First-principles data

Task: estimate the r2SCAN+rVV10 result for B1 H1 Mg2 O4 in Pna2$_1$.
Answer: formation energy -2.57 eV/atom

Q: What does DFT (r2SCAN) give for C6 Co3 Th1 Y5 (310) in Imm2?
A: The work function is 3.46 eV.

Task: estimate the DFT (r2SCAN) result for Co1 Ge2 La1 (110) in Cmcm.
Answer: surface energy 1.17 J/m²

Task: estimate the DFT (r2SCAN) result for Y5C in R-3m (remark: the magnetic order is undecided).
Answer: largest site-resolved magnetic moment 0.42 μ_B, μ_0M_s 0.11 T, magnitude of the spin polarization at the Fermi level 12 % and E(lowest non-FM order) − E(FM) -2 meV per magnetic atom

Task: estimate the r2SCAN+U result for Bi1 Cr1 Fe2 O6 in R3.
Answer: volumetric mass density 6.88 g/cm^3 and energy relative to competing phases 76 meV per atom

Q: What does DFT (r2SCAN) give for Ti2CrSn4 in C2/c?
A: The largest site-resolved magnetic moment is 3.31 μ_B, the μ_0M_s is 0.00 T, the magnitude of the spin polarization at the Fermi level is 0.00 % and the E(lowest non-FM order) − E(FM) is -218 meV per magnetic atom.

Q: What does DFT (r2SCAN) give for As4 Ba2 Fe3 Pd1 (010) in Ibam?
A: The surface energy is 0.73 J/m².

Q: What does DFT (r2SCAN) give for PtAs2O6 in P-31m?
A: The largest site-resolved magnetic moment is 1.26 μ_B, the μ_0M_s is 0.00 T and the E(lowest non-FM order) − E(FM) is -62 meV per magnetic atom.

Q: What does DFT-PBEsol give for Li1 Mg1 N8 Ti4 V2 in C222?
A: The volumetric mass density is 5.10 g/cm^3, the energy relative to competing phases is 49 meV per atom and the density of states at the Fermi energy is 0.32 per eV per atom.

Task: estimate the DFT (r2SCAN) result for TbFe4Si2 in Pnnm.
Answer: volumetric mass density 7.30 g/cm^3, energy relative to competing phases 31 meV per atom and density of states at the Fermi energy 0.44 per eV per atom

Q: What does DFT (r2SCAN) give for Ga1 Pt3 Ru3 in P1?
A: The magnetization M is 0.00 Bohr magnetons per atom.

Q: What does r2SCAN+rVV10 give for Bi1 Cu1 O6 V1 in P$\bar{1}$?
A: The formation energy is -1.57 eV/atom.

Q: What does DFT (r2SCAN) give for SrMo2SnAs6 in P-1?
A: The magnetization M is 0.00 Bohr magnetons per atom.

Q: What does DFT (r2SCAN) give for Al4 Be1 Mg1 N8 Si2 in Pm?
A: The volumetric mass density is 3.23 g/cm^3 and the energy of cohesion is 5.70 eV/atom.

Task: estimate the DFT (r2SCAN) result for LaGa3O6 in R3.
Answer: magnetization M 0.00 Bohr magnetons per atom

Q: What does DFT (r2SCAN) give for Mn2Ga6P in P2221?
A: The volumetric mass density is 5.96 g/cm^3, the energy relative to competing phases is 73 meV per atom, the energy of cohesion is 3.16 eV/atom and the density of states at the Fermi energy is 0.29 per eV per atom.

Q: What does r2SCAN+rVV10 give for Ga1 O1 P1 Zn1 in P2$_1$/c?
A: The formation energy is -1.03 eV/atom.

Task: estimate the DFT (r2SCAN) result for Co2 Ir1 Mn1 in Pmmm.
Answer: magnetization M 1.00 Bohr magnetons per atom

Q: What does DFT (r2SCAN) give for Co3 Mn1 Si2 V2 in Pn$\bar{3}$m?
A: The largest site-resolved magnetic moment is 1.14 μ_B, the μ_0M_s is 0.52 T and the magnitude of the spin polarization at the Fermi level is 100 %.

Task: estimate the hybrid DFT (HSE06) result for Be1 C2 O6 Sr1 in C2.
Answer: calculated smallest valence-to-conduction band separation at the same k-point 7.34 eV, volumetric mass density 3.03 g/cm^3 and energy relative to competing phases 36 meV per atom

Q: What does r2SCAN+rVV10 give for phosphorus in C2/m?
A: The volume per atom is 17.8 Å³/atom.
In the lab, P (Cmce) shows a volume of 19.03 Å³/atom (293 K, diffraction).

Task: estimate the DFT (r2SCAN) result for Cr1 Mn1 Nb1 Ni1 Ti1 in Cm (remark: the magnetic order is undecided).
Answer: magnetization M 0.00 Bohr magnetons per atom

Task: estimate the hybrid DFT (HSE06) result for Ge7 Rb7 Si1 Te12 Tl1 in R3.
Answer: calculated smallest valence-to-conduction band separation at the same k-point 1.86 eV and calculated energy gap including spin-orbit interaction 1.61 eV

Q: What does DFT (r2SCAN) give for C1 Nb3 in C2/m?
A: The volume per atom is 15.1 Å³/atom.

Q: What does DFT (r2SCAN) give for B5 Co4 Ir2 Mn1 in P$\bar{3}$m1?
A: The volumetric mass density is 10.48 g/cm^3, the energy relative to competing phases is 229 meV per atom, the energy of cohesion is 5.70 eV/atom and the density of states at the Fermi energy is 0.37 per eV per atom.

Q: What does GW (G0W0@r2SCAN) give for double perovskite Ba$_2$MgTeO$_6$ (start: r²SCAN)?
A: The calculated energy gap is 4.74 eV.

Task: estimate the DFT (r2SCAN) result for Mg2 Mo1 O5 in P$\bar{1}$.
Answer: volume per atom 10.7 Å³/atom

Task: estimate the r2SCAN+DMFT at 600 K with a fixed double counting result for Al4 Fe5 in I4/mmm.
Answer: magnetic-ion share of the DMFT DOS at the gap edge where that share is smaller (0 if gapless or if a wide band sets the gap) 0.00 % and site-averaged persistent magnetic moment μ_Fe in DMFT 1.48 μ_B

Task: estimate the DFT (r2SCAN) result for Cs2 Hg1 O6 Te2 (11$\bar{2}$) in C2/m.
Answer: surface energy 0.16 J/m²

Q: What does r2SCAN+rVV10 give for Au1 Sb5 Ti3 in C2/m?
A: The volume per atom is 21.6 Å³/atom.

Q: What does r2SCAN+rVV10 give for bismuthinite (bismuth sulfide) (non-spin-polarized)?
A: The calculated smallest valence-to-conduction band separation at the same k-point is 1.65 eV.
In experiments on Bi2S3 (Pnma), the smallest direct gap is 1.7 eV (electrodeposited film).

Task: estimate the r2SCAN+rVV10 result for Fe2 Nb1 Sb1 in Fm$\bar{3}$m.
Answer: formation energy 0.05 eV/atom